trigonal HgZn2Te3(11-20) slab [P3m1, #156], 4.4 Å film
functional: HSE06@PBE
computed direct band gap: 2.660 eV

γ-GaSe [R3m, #160], two-dimensional crystal, 3 layers
functional: r2SCAN+D4
computed direct band gap: 1.861 eV
observed: GaSe (R3m): band gap = 3.5 eV (film, doped, 1 layer, 77 K, Scanning tunnelling spectroscopy)